Bi6Cu3S10I (space group Pnma) by DFT (LDA) → calculated bandgap 0.52 eV
intermetallic PrPt2 (space group Fd-3m) by RPBE → a 7.892 Å [experiment: a = 7.709 Å]
lanthanum nickel oxide LaNiO2 (space group P4/mmm) by B3LYP → modulus of elasticity in shear (isotropic) 60.2 GPa, tensile modulus (isotropic) 159 GPa, ν (polycrystalline) 0.318, single-crystal elastic constant C11 288 GPa, single-crystal elastic constant C12 140 GPa, single-crystal elastic constant C13 51.4 GPa
wurtzite BeO by revPBE (remark: of the electrons alone, at long wavelengths) → refractive index 1.76, optical anisotropy Δn 0.0184 [experiment: refractive index = 1.719 (hexagonal, 293 K), size of the birefringence = 0.015 (bromellite, at 589 nm)]
monoclinic CuO by r²SCAN+D3 → V/N 10.6 A^3/atom [experiment: volume = 10.11 Å³/atom (diffraction)]
Ba2V2Te2O11 (space group P21/m), structure relaxed at the r²SCAN level by DD-RSH-CAM with spin-orbit coupling → calculated smallest direct gap 6.14 eV
K3Nb2AsSe11 (space group Cc), after r2SCAN+rVV10 structural relaxation by G₀W₀@HSE06 → calculated bandgap 2.51 eV
chalcopyrite CuGaS2 (space group I-42d) by optB88-vdW → V/N 19.2 A^3/atom [experiment: volume = 18.72 Å³/atom (diffraction)]
D022 VNi3 (space group I4/mmm) by DFT (r2SCAN) → a 3.488 Å, lattice parameter c 7.129 Å [experiment: a = 3.54, c = 7.22 Å (diffraction)]
L21 Co2TiSi by optB86b-vdW → Co spin magnetic moment ms 1.00 Bohr magnetons, Ti spin magnetic moment ms 0.01 Bohr magnetons
FeB-type TiB by HSEsol → a 6.038 Å, b 3.019 Å, lattice parameter c 4.510 Å [experiment: a = 6.12, b = 3.06, c = 4.56 Å (diffraction, on the paper's own axes)]
half-Heusler HfPdSn (space group F-43m) by BEEF-vdW → calculated bandgap 0.37 eV
cerium boride CeB4 (space group P4/mbm) by MS2 → Ce spin magnetic moment ms 0.61 Bohr magnetons
β-MnS by DFT (PBE) → Mn spin magnetic moment ms 3.83 Bohr magnetons [experiment: ordered moment = 5 μB (β, zinc blende, for Mn)]
nickel oxide NiO (space group Fm-3m) by B3LYP → formation energy -1.42 eV/atom [experiment: formation enthalpy = -239.7 kJ/mol, or -1.242 eV/atom (rocksalt, 298 K)]
tin niobium oxide SnNb2O6 (space group C2/c) by DFT (LDA) → formation energy -2.69 eV/atom
M'-type YTaO4 by r²SCANh → calculated bandgap 5.50 eV [experiment: optical gap = 5.1 eV (at an unstated temperature, from absorption and luminescence, on a powder)]
Bi4GeTe7 (space group P-3m1), after r2SCAN+rVV10 structural relaxation by r²SCANh → calculated smallest direct gap 1.12 eV [experiment: band gap = 0.17 eV (layered, alternating Bi2Te3 quintuple and GeBi2Te4 septuple layers, PbBi4Te7 type, single crystal, 23 K, ARPES)]
lead tantalum selenide PbTaSe2 (space group P-6m2) by B3LYP → V/N 25.7 A^3/atom [experiment: volume = 23.96 Å³/atom (diffraction)]
niobium silicide Nb5Si3 (space group I4/mcm) by PBE+D3 → a 6.532 Å, lattice parameter c 11.776 Å [experiment: a = 6.57 Å (α, tetragonal)]
orthorhombic CaZrO3 by DFT (r2SCAN) → cohesive energy E_coh 6.85 eV/atom
Heusler Co2TiGa by optB86b-vdW → Co spin magnetic moment ms 0.60 Bohr magnetons
thallium lead iodide TlPbI3 (space group Cmcm) by B3LYP → a 4.794 Å, b 16.008 Å, lattice parameter c 12.188 Å [experiment: a = 4.622, b = 14.871, c = 11.814 Å (295 K, powder X-ray diffraction, on the paper's own axes)]
corundum-type V2O3 by r²SCAN+D3 → a 4.937 Å, lattice parameter c 13.928 Å [experiment: a = 4.951 Å (corundum)]
7M weberite Ca2Ta2O7 by DFT (r2SCAN) → a 12.717 Å, b 7.377 Å, lattice parameter c 42.514 Å, angle β between lattice vectors a and c 95.70 degrees
cubic ZnTe by DFT (LDA) → highest zone-centre mode frequency (LO/TO splitting included) 210 1/cm, LO phonon frequency at Γ 210 1/cm [experiment: zone-centre LO phonon = 206 cm⁻¹ (zincblende, single crystal, 298 K, Raman scattering)]
α-Bi2Te3, after r2SCAN+rVV10 structural relaxation by B3LYP (remark: it relaxed far from the starting structure) → calculated bandgap 1.22 eV [experiment: band gap = 0.15 eV (tellurobismuthite)]
strontium gallium sulfide SrGa2S4 (space group Fddd) by RPBE → formation energy -1.13 eV/atom
rhodium silicide Rh2Si (space group Pnma) by revTPSS → net spin moment 0.00 Bohr magnetons per atom
vysotskite (PdS) (space group P42/m) by AM05 → a 6.404 Å, lattice parameter c 6.575 Å [experiment: a = 6.443, c = 6.623 Å (tetragonal)]
filled skutterudite CeFe4P12 (space group Im-3) by revPBE+D3 → a 7.645 Å [experiment: a = 7.792 Å (filled skutterudite, X-ray diffraction)]
manganese bromide MnBr2 (space group P-3m1) by BLYP (remark: it relaxed far from the starting structure; in its own antiferromagnetic order) → net spin moment 0.00 Bohr magnetons per atom